## hcp Mg
r²SCAN results
heat of formation: 0.0 eV atom⁻¹

## BiZn8Sc15O32 in R-3m
HSE results
calculated band gap: 3.4 eV

## LiLa20Ag3S32 in I-4
r2SCANh results
calculated band gap: 2.5 eV

## Rb2Zr3Te6 in C2/m
r²SCAN results
density: 5.16 g/cm³
ΔE vs. competing phases: 0 meV atom⁻¹
crystal binding energy relative to isolated atoms: 4.10 eV atom⁻¹
DOS at the Fermi level: 0.47 per eV per atom

## orthorhombic LaScO3 in Pnma
HSE results
calculated minimum direct band gap: 5.87 eV
density: 5.81 g/cm³
ΔE vs. competing phases: -43 meV atom⁻¹
experiment: band gap 6.0 eV (onset of optical conductivity), density 5.786 g/cm³ (perovskite, from unit-cell volume)

## rock-salt ZrN in Fm-3m, (100) face
r²SCAN results
E_surf: 1.6 J/m2

## Pb2As2Te5 in P-3m1
r2SCAN+rVV10 results
V/N: 31 Å^3/atom

## Co8Si15P in F-43m, treated as non-magnetic
r²SCAN results
heat of formation: -0.4 eV atom⁻¹

## GeV4Te8 in F-43m
r²SCAN results
heat of formation: -0.5 eV atom⁻¹

## LaGa6 in P4/nbm, (101) face
r²SCAN results
E_surf: 0.8 J/m2

## ZrTa5C6 in C2/m
r²SCAN results
remark: 100% if the elements aren't told apart
Wulff area fraction of the main facet family: 67 %

## Rh2TaGa in I4/mmm, (101) surface
r²SCAN results
E_surf: 2.4 J/m2

## CuBC4N4 in P-43m, (111) face
r2SCAN+rVV10 results
remark: may be polar
E_surf: 0.5 J/m2

## ZnGa2O4 spinel
QSGW with the vertex results
fundamental gap from vertex-corrected quasiparticle self-consistent GW: 5.98 eV
vertex-corrected QSGW direct band gap: 6.18 eV

## KPrPdO3 in C2/m, (001) face
r²SCAN results
E_surf: 0.5 J/m2

## Hf3Cu4 in I4/mmm
r²SCAN results
mean energy for a set of vacant lattice sites: 1.60 eV